First-principles data

AFQMC on the volume (against r²SCAN) gives cubic SiB4CO6 [F-43m, no. 216] a relative change in cell volume on going from DFT to auxiliary-field QMC of -0.1 %.
r²SCAN predicts that inverse spinel zinc orthostannate [Imma, no. 74] has a mass per unit volume of 6.42 g/cc, a decomposition energy ΔE_d (compound minus competing phases) of 19 meV/atom and an atomisation energy per atom of 4.23 eV per atom. Experiment gives Zn2SnO4 (spinel, Fd-3m) a density of 6.393 g/cm³ (X-ray density).
r²SCAN predicts that Tl2O3 [R-3m] has an average volume per atom of 15 Å^3/atom. Experiment gives Tl2O3 (Ia-3) a volume of 14.61 Å³/atom (diffraction).
r²SCAN+U gives Al2VO4(PO4) [I-4] a heat of formation of -2.8 eV per atom.
LDA gives orthorhombic SrPd5Si3 (strontium palladium silicide) [Cmcm, no. 63] a heat of formation of -0.8 eV per atom.
r²SCAN gives orthorhombic CaSi6 (calcium silicide) [Cmcm, no. 63] a heat of formation of 0.0 eV per atom.
HSE gives orthorhombic HgSe (mercury selenide) [Pnma, no. 62] a calculated energy band gap of 1.9 eV. When HgSe (F-43m) is measured, the band gap is 0.0 eV (zero-gap material).
r²SCAN gives EuRe4B4 [P42212] a G-modulus of 130 GPa and a Young's modulus (Y) of 333 GPa.
r²SCAN predicts that monoclinic CuCl2 (copper(II) chloride) [P2_1/c, no. 14] has a mass per unit volume of 3.73 g/cc and an atomisation energy per atom of 2.84 eV per atom. When CuCl2 (C2/m) is measured, the density is 3.386 g/cm³ and the cohesive energy is 192.4 kcal/mol (298 K).
DD-r²SCANH with spin-orbit coupling predicts that tetragonal Tl2HfO2F2 [I4/mmm, no. 139] has a calculated energy band gap of 5.0 eV.
HSE predicts that trigonal CsAg3O2 (cesium silver oxide) [P-3m1, no. 164] has a calculated direct band gap of 2.82 eV.
r²SCAN+rVV10 gives rhombohedral Ni3Tl2S2 (nickel thallium sulfide) [R-3m, no. 166] an average volume per atom of 17 Å^3/atom.